DFT results

GGA-PBEsol gives intermetallic Sr4CuAuBi2 (P4/mmm) a V/N of 30.2 Å³ per atom.

MACE-MPA-0 (machine-learned potential) gives intermetallic MnFe3CoNi3 (Imm2) a V/N of 11.5 Å³ per atom.

HSE06 hybrid DFT predicts that Ga3AlBSb5 (R3m) has a V/N of 26.8 Å³ per atom.

HSE06 hybrid DFT gives Mg4La4Li3CdIn4 (P-43m) a V/N of 25.5 Å³ per atom.

PBE0-1/3 predicts that IrAsTe (Pmn2_1) has a V/N of 20.1 Å³ per atom.

r2SCAN meta-GGA gives intermetallic WTa5Ag2 (P-4m2) a V/N of 17.4 Å³ per atom.

GGA-PBEsol predicts that CuGa2PSe2 (I-4m2) has a V/N of 21.0 Å³ per atom.

SevenNet-l3i5 (machine-learned potential) predicts that PbSn4Se5 (C2/m) (+2.4% biaxial strain in the (001) plane) has a V/N of 29.0 Å³ per atom.

MACE-MPA-0 (machine-learned potential) gives lead tin telluride (Pb5SnTe6) (C2/m) a V/N of 35.0 Å³ per atom.

In the lab, unstrained Li3N (P6/mmm) shows a volume of 11.36 Å³/atom (diffraction). GGA-PBEsol gives lithium nitride (Li3N) (P6/mmm) (+1% biaxial strain in the (0001) plane) a V/N of 11.0 Å³ per atom.

r2SCAN meta-GGA predicts that cobalt gallium boride (Co21Ga2B6) (Fm-3m) (at 2 GPa) has a V/N of 9.6 Å³ per atom.

PET-OMat-S (machine-learned potential) predicts that intermetallic V8Zn (I4/mmm) (+0.5% uniaxial strain along [100]) has a V/N of 13.6 Å³ per atom.

GGA-PBEsol gives intermetallic Lu3NiGa2Al3 (P-62m) a V/N of 18.0 Å³ per atom.

GGA-PBEsol gives vanadium chromium germanide (V6CrGe) (Pm-3) (at 9 GPa) a V/N of 12.2 Å³ per atom.

In experiments on unstrained BaGe4O9 (P3), the volume is 13.17 Å³/atom (diffraction). MACE-MPA-0 (machine-learned potential) predicts that BaGe4O9 (P321) (+0.8% biaxial strain in the (11-20) plane) has a V/N of 13.9 Å³ per atom.

HSE06 hybrid DFT gives Sr3TiSiO7 (I4mm) a V/N of 12.0 Å³ per atom.

PET-OMat-S (machine-learned potential) predicts that potassium scandium chloride (KSc2Cl6) (P-31m) has a V/N of 29.8 Å³ per atom.

PET-OMAD-S (machine-learned potential) gives tin carbide (Sn13C) (Imm2) a V/N of 31.3 Å³ per atom.

Experiment gives Al2SiO5 (Pnnm) at ambient pressure a volume of 10.71 Å³/atom (295 K, diffraction). GGA-PBEsol predicts that Al2SiO5 (Pnnm) (at 16 GPa) has a V/N of 9.9 Å³ per atom.

Experimentally, C12H14MnN4O14 (P-1) at ambient pressure has a volume of 9.99 Å³/atom (297 K, diffraction). r2SCAN+rVV10 gives C12H14MnN4O14 (P-1) (at 1 GPa) a V/N of 8.8 Å³ per atom.

HSE06 hybrid DFT predicts that Sn2Cd3S3Se2 (Imm2) has a V/N of 30.3 Å³ per atom.

PET-MAD-S 1.6 (machine-learned potential) gives BaSiBr6 (Fm-3m) a V/N of 42.9 Å³ per atom.

GGA-PBEsol predicts that NaLa2TlSe3S (P1) has a V/N of 29.0 Å³ per atom.

PET-OMat-S (machine-learned potential) gives yttrium manganese gallium germanide (Y2Mn2Ga2Ge) (C2/m) a V/N of 19.6 Å³ per atom.

MACE-MPA-0+D3(BJ) (machine-learned potential) gives W3S2Se2Te2 (P3m1) (-3% biaxial strain in the (0001) plane) a V/N of 20.4 Å³ per atom.

HSE06 hybrid DFT gives ordered Rb0.5Cs0.5AgTe (P-3m1) a V/N of 36.7 Å³ per atom.

BEEF-vdW gives scandium selenide (Sc2Se3) (Fddd) (-1.5% uniaxial strain along [001]) a V/N of 24.6 Å³ per atom.

As measured, HgO (Imm2) at ambient pressure has a volume of 16.13 Å³/atom (diffraction). MACE-MPA-0 (machine-learned potential) predicts that rock-salt HgO (Fm-3m) (at 4 GPa) has a V/N of 14.6 Å³ per atom.

r2SCAN meta-GGA predicts that Ag4Mg5In (P4/mmm) has a V/N of 18.9 Å³ per atom.

r2SCAN+D3(BJ) predicts that C2H6Mg (P2_1/c) has a V/N of 8.3 Å³ per atom.

GGA-PBEsol predicts that La3AuN3 (P4/mmm) (+0.75% uniaxial strain along [100]) has a V/N of 18.0 Å³ per atom.

r2SCAN meta-GGA gives ScTaPt4Ga2 (P-6m2) a V/N of 16.6 Å³ per atom.